Experimentally, bulk PbBr2 (Pnma) has a band gap of 4.1 eV (8 K, two-photon excitation spectroscopy). HSE03 gives a sheet of PbBr2 [P63mc] (2 layers) a calculated band gap of 3.39 eV.

r2SCAN predicts that arsenic substituting for phosphorus in xenotime-type scandium phosphate (substitution level 1/6) has a lattice constant a of 6.621 Å, a lattice constant c of 5.860 Å, a mean distance from the doped site to its 4 nearest neighbours of 1.679 Å and a change in volume per atom of 1.905 %.

PBE0@PBE predicts that a two-dimensional structure of HfSSe [R3m, No. 160] (thickness of 2 layers) has a calculated band gap of 2.13 eV.

Measurements on bulk Mo2Re (phase not stated) find a band gap of 0 eV (a metal, no gap). PBEsol predicts that the Mo2Re (100) surface [Fmmm, No. 69] (t_film = 7.8 Å) has a calculated band gap of 0.00 eV.

PBE gives the CNNb2 (10-10) surface [R-3m, No. 166] (t_film = 4.5 Å) a density of states within about 0.2 eV of the Fermi level of 0.639 states/eV per atom.

PBE gives gold substituting for mercury in HgLiMgPd [F-43m, No. 216] (substitution level 1/8) a lattice constant a of 6.503 Å, a mean distance from the doped site to its 8 nearest neighbours of 2.790 Å and a change in volume per atom of -0.775 %.

PBE gives S substituting for Br in Na3OBr [Pm-3m] (14.3% S) a net spin moment of the cell of 0.999 μB and a largest spin moment on one atom of 0.145 μB.

MACE-MPA-0 (machine-learned potential) predicts that the lutetium nickel borocarbide (100) surface [I4/mmm, No. 139] (t_film = 6.9 Å) has a surface energy of 2.03 J/m2.

PBE gives germanium substituting for silicon (site 2 of 2) in Mg4N8Si3Sn [C2, No. 5] (substitution level 1/6) a calculated widest gap near the Fermi level of 2.655 eV and a calculated gap between filled and empty levels of 2.655 eV.

PBE gives the B1 sodium bromide (110) surface (t_film = 4.2 Å) an ionization energy of 6.19 eV.

revPBE gives the C4PdPtRb4 (11-20) surface [P-3m1, No. 164] (t_film = 8.0 Å) (remark: doubtful: it includes the strain energy of another functional's geometry) a surface energy of 0.36 J/m2.

RPBE predicts that Cd4O3S [Pm-3m, No. 221] (remark: doubtful) has a density of states within about 0.4 eV of the Fermi level of 0.029 states/eV per atom.

When ZrO2 (P21/c) is measured, the volume is 11.73 Å³/atom (298 K, diffraction). PET-OMat-S (machine-learned potential) predicts that monoclinic ZrO2 [P21/c] has a volume of 12.0 Å³/atom.

PBE+D3 predicts that the GaInO3 (0001) surface [R-3, No. 148] (t_film = 9.4 Å) (remark: doubtful: it includes the strain energy of another functional's geometry) has a surface energy of 1.36 J/m2.

PBE+D3(BJ) gives a sheet of HfTiTe10 [Amm2] (1 layer) a mean distance to the nearest neighbour of 2.863 Å, a height between the outermost atoms of 5.024 Å, a lattice constant a of 3.904 Å and a lattice constant b of 13.66 Å.

PBEsol gives the (010) surface of CoFe [Cmmm] (12.0 Å film) a work function of 5.05 eV.

PBE predicts that chromium substituting for nickel (site 3 of 3) in Ni3Pd3Rb4S8 [C2, No. 5] (substitution level 1/6) has a net spin moment of the cell of 4 μB and a largest spin moment on one atom of 3.093 μB.

LDA gives AlCoNiRh2Ti3 [Amm2, No. 38] a density of states within about 0.4 eV of the Fermi level of 1.093 states/eV per atom and a spin polarisation near the Fermi level of 1.85 %.

PBE gives the (100) surface of SnSiO4 [P-421m] (11.3 Å film) a surface energy of 0.71 J/m2.

PBE predicts that the HgSTeZn (11-20) surface [R3m, No. 160] (t_film = 8.6 Å) has an ionization energy of 5.47 eV.

In the lab, SiO2 (phase not stated) shows a mean surface energy of 0.3 J/m². PBEsol predicts that the (100) surface of stishovite (silica) [P4_2/mnm, No. 136] (t_film = 6.3 Å) has a surface energy of 1.29 J/m2.

r2SCAN predicts that Al2NP [R-3m, No. 166] has a lattice constant a of 3.149 Å and a lattice constant c of 16.47 Å.

revPBE predicts that the HgSe2Zn (11-20) surface [P3m1, No. 156] (t_film = 6.2 Å) (remark: doubtful: it includes the strain energy of another functional's geometry) has a surface energy of 0.11 J/m2.

PBEsol predicts that AlCd [R-3m, No. 166] has a lattice constant a of 2.956 Å, a lattice constant c of 14.93 Å, a density of 6.147 g/cm³, a mean distance to the nearest neighbour of 2.956 Å and a shortest distance between two atoms of 2.956 Å.